DFT results

Compound & Symmetry & System & Functional & Remark & Highest-frequency Γ mode without LO–TO splitting [1/cm] & measured \\
\hline
As1 Au1 Ba2 & Fm-3m, no. 225 & - & PBEsol & without LO-TO splitting & 107 & - \\
Al3 As1 In1 Sb3 & Cm, no. 8 & - & PBEsol & without LO-TO splitting & 344 & - \\
GaSbO$_4$ (gallium antimonate) & C2/m, no. 12 & on the lattice of ScSbO4 & PBEsol & without LO-TO splitting & 778 & - \\
Sn1 Ti3 & Pm-3m, no. 221 & -1.6% biaxial strain in the (001) plane & PBEsol & without LO-TO splitting & 261 & - \\
CdSiO$_3$ (cadmium metasilicate) & R-3, no. 148 & - & r2SCAN & without LO-TO splitting & 789 & - \\
Mg1 S3 Se2 Zn4 & R3m, no. 160 & +3.6% uniaxial strain along [1-100], other dimensions held & PBEsol & without LO-TO splitting & 363 & - \\
Ca3 N6 W2 & I4/mmm, no. 139 & -3.6% biaxial strain in the (001) plane & PBEsol & without LO-TO splitting & 894 & - \\
NiAs-type palladium monotelluride & - & +2.4% uniaxial strain along [1-100], other dimensions held & HSE06 & without LO-TO splitting & 179 & - \\
TiTaMnIr & F-43m & - & r2SCAN & without LO-TO splitting & 249 & - \\
Au1 In3 P2 Te2 & P-4m2, no. 115 & - & LDA & without LO-TO splitting & 302 & - \\
La1 Na1 O6 Sn2 & R3, no. 146 & on the lattice of NaLaTi2O6 & HSE06 & without LO-TO splitting & 898 & - \\
Ag2 Ge1 Pb1 Sr1 & Imm2, no. 44 & - & HSE06 & without LO-TO splitting & 200 & - \\
LaCoZnGa2 & I-4m2 & - & HSE06 & without LO-TO splitting & 208 & - \\
delafossite AgAlO2 & R-3m & +1.6% biaxial strain in the (0001) plane & r2SCAN & without LO-TO splitting & 700 & unstrained AgAlO2 (3-layer polytype, R-3m): highest zone-centre phonon = 711 cm⁻¹ (powder, Raman) \\
WAlO4 & C2/m & +1% biaxial strain in the (001) plane & HSE06 & without LO-TO splitting & 899 & - \\
Ca1 F1 H3 K2 & Immm, no. 71 & +0.5% biaxial strain in the (001) plane & r2SCAN & without LO-TO splitting & 1258 & - \\